- cubic Ti$_6$InGaN$_2$ (titanium indium gallium nitride) in Fm$\bar{3}$m, no. 225: r2SCAN volume per atom 14.2 A^3/atom
- trigonal Ti$_3$Ta$_6$C$_7$Br$_2$ in P3m1, no. 156, NM calculation: r2SCAN+rVV10 mass density 10.51 g/cm^3, cohesive energy (E$_{coh}$) 7.67 eV atom⁻¹, Fermi-level density of states 0.30 per eV per atom
- cubic Co-Ni-Pt compound CoNiPt$_6$ in Fm$\bar{3}$m, no. 225: r2SCAN mass density 18.57 g/cm^3, cohesive energy (E$_{coh}$) 5.54 eV atom⁻¹, Fermi-level density of states 1.02 per eV per atom
- tetragonal RbKYTaO$_5$ in P4/nmm, no. 129: r2SCAN volume per atom 16.3 A^3/atom
- orthorhombic Ca$_2$VCo$_2$Ge$_5$ (calcium vanadium cobalt germanide) in Ibam, no. 72: r2SCAN largest site-resolved magnetic moment 1.66 μB, volume magnetization μ$_{0M}$ 0.00 T, abs((N_↑ − N_↓)/(N_↑ + N_↓)) at E$_F$ 0.0 %, energy by which FM order is favored over the best competing order -84 meV per magnetic atom
- rhombohedral K$_4$ZnP$_2$ (potassium zinc phosphide) in R$\bar{3}$m, no. 166: DD-r2SCANH with spin-orbit coupling DD-r²SCANH direct–fundamental gap difference E$_g$,dir − E$_g$ 0.05 eV
- Sr3Au2As2 in Immm, no spin: PBE calculated electronic band gap 0.00 eV
- triclinic Cu$_3$Mn$_2$O$_4$F$_2$ in P$\bar{1}$, no. 2: r2SCAN+rVV10 volume per atom 11.1 A^3/atom
- zinc blende SiC: AFQMC on cohesion (with the RPA's size correction) AFQMC cohesive energy 6.47 eV atom⁻¹, proportion of the cohesion energy arising from correlation effects 31 % [experiment: cohesive energy 1227 kJ/mol (β, 0 K, from formation enthalpies)]
- orthorhombic ordered MnSe$_{0.5}$S$_{0.5}$ in Pmc2$_1$, no. 26: HSE06 calculated minimum direct band gap 3.63 eV
- monoclinic Pb$_2$MnNbO$_6$ (lead manganese niobium oxide) in Cm, no. 8: r2SCAN+rVV10 mass density 8.51 g/cm^3, signed distance to the hull of all other phases (positive above) 27 meV per atom, cohesive energy (E$_{coh}$) 5.46 eV atom⁻¹
- In2Se3 in P-3m1: r2SCAN+rVV10 volume per atom 25.9 A^3/atom [experiment: In2Se3 (R-3m): volume 27.85 Å³/atom (diffraction)]
- Mg2H(BH4)3 in Cc: r2SCAN formation enthalpy -0.24 eV atom⁻¹
- La2TaSbO8 in P2: HSE06 volume per atom 13.9 A^3/atom
- tetragonal GdAsSe in P4/nmm, no. 129, wavelength: 633, thickness: 10: r2SCAN, for the best-conducting or the mean polarisation lowest plasmon energy for the electric field along the most conductive direction or averaged over directions 17.76 eV
- orthorhombic PtC$_2$O$_2$Cl$_2$ in Cmcm, no. 63: r2SCAN+D4 net spin moment 0.00 μB/atom